LDA gives CaFSbZn (P4/nmm, No. 129) a shear modulus (Hill average) of 12.20 GPa, a Young's modulus (Hill average) of 34.38 GPa, an elastic constant C11 of 131.8 GPa, an elastic constant C12 of 25.98 GPa and an elastic constant C13 of 42.74 GPa.

GGA-PBEsol predicts that tetragonal zirconium dihydride has a bulk modulus of 141 GPa. Measurements on it find a bulk modulus of 125 GPa.

GGA-PBEsol gives Cd2MgSe3 (P3m1, No. 156) a bulk modulus of 51 GPa.

GGA-PBEsol predicts that 4H-Ag (P63/mmc) (at 2.5 GPa) has a volume of 16.4 Å³/atom. In experiments on Ag (P63/mmc) at ambient pressure, the volume is 18.04 Å³/atom (diffraction).

PW91 gives AuCu3-type In3Y (Pm-3m, No. 221) (at a pressure of 2 GPa) (remark: doubtful) a mean Fermi velocity of 7.081 10⁵ m/s.

r²SCAN predicts that AlBaSi (P-6m2, No. 187) has a resistivity at 300 K of 76.3 μΩ cm.

GGA-PBEsol predicts that δ-AlHO2 (Pmn21, No. 31) (-1.5% isotropic strain within the (001) plane) has a longest distance from Al to its first shell of neighbours of 1.980 Å and a strain normal to the (001) plane of 0.619 %.

PET-OMAD-S (machine-learned potential) gives GeHfN2 (P-6m2, No. 187) a volume of 12.1 Å³/atom.